compound  symmetry  system  method  remark  result  measured
Sc2B  No. 164  -  HSE06+D3(BJ)  -  density of states N(E) averaged over approximately EF ± 0.2 eV 0.560 states/eV per atom; mean Fermi velocity ⟨vF⟩ 3.449 10⁵ m/s  -
TaZr3C4  Pm-3m  -  DFT-PBEsol  -  density of states N(E) averaged over approximately EF ± 0.2 eV 0.214 states/eV per atom  -
Mo3C2  No. 12  -  HISS+SOC  -  density of states N(E) averaged over approximately EF ± 0.2 eV 0.418 states/eV per atom  -
iron monoboride (FeB)  No. 63  biaxially strained by +2.4% in the (001) plane  WC  -  density of states N(E) averaged over approximately EF ± 0.2 eV 0.707 states/eV per atom; mean Fermi velocity ⟨vF⟩ 3.018 10⁵ m/s; spin polarization near EF -45.63 %; highest spin moment of any atom 1.652 Bohr magnetons  unstrained FeB (Pnma): ordered moment = 1.1 μB (for Fe, 4 K, magnetisation)
PdNbTiHf  No. 99  -  DFT-r2SCAN  -  density of states N(E) averaged over approximately EF ± 0.2 eV 0.792 states/eV per atom; mean Fermi velocity ⟨vF⟩ 4.150 10⁵ m/s; intraband plasma frequency ωp (isotropic average) 5.079 eV; ħω_p,ab 5.590 eV; orientationally averaged ρλ figure of merit 9.434 10⁻¹⁶ Ω m²; ρ0λ within the basal plane 7.773 10⁻¹⁶ Ω m²  -
fluorite-type Sn2Pt  -  biaxially strained by +2.4% in the (110) plane  DFT-PBEsol  -  density of states N(E) averaged over approximately EF ± 0.2 eV 0.375 states/eV per atom; mean Fermi velocity ⟨vF⟩ 8.322 10⁵ m/s; E_strained − E_unstrained 11.30 meV/atom; mean in-plane normal stress in the tension-positive convention 3.177 GPa  -
CdAlF6  R-3m  on the lattice of CdTlF6  HSE12s  -  density of states N(E) averaged over approximately EF ± 0.2 eV 1.321 states/eV per atom  -
MoHfS3Te  No. 156  P = 2 GPa  DFT-r2SCAN  -  density of states N(E) averaged over approximately EF ± 0.2 eV 0.561 states/eV per atom  -
Ni3Ba  No. 166  uniaxially strained by +2% along [0001], zero transverse strain  DFT (LDA)  -  density of states N(E) averaged over approximately EF ± 0.2 eV 0.887 states/eV per atom; mean Fermi velocity ⟨vF⟩ 2.837 10⁵ m/s; E_strained − E_unstrained 2.627 meV/atom; σ (uniaxial, tension positive) 2.670 GPa  -
Ru5NbSi4  No. 123  -  optB88-vdW  doubtful  density of states N(E) averaged over approximately EF ± 0.2 eV 0.380 states/eV per atom  -
TiSn2Se4Te2  No. 12  P = 3 GPa  rVV10  -  density of states N(E) averaged over approximately EF ± 0.2 eV 0.414 states/eV per atom  -
γ-CuTi  -  [100]–[001] shear strain: +3%  DFT-PBEsol  -  density of states N(E) averaged over approximately EF ± 0.2 eV 0.601 states/eV per atom; mean Fermi velocity ⟨vF⟩ 3.878 10⁵ m/s; E_strained − E_unstrained 3.898 meV/atom; shear stress σs 2.932 GPa  -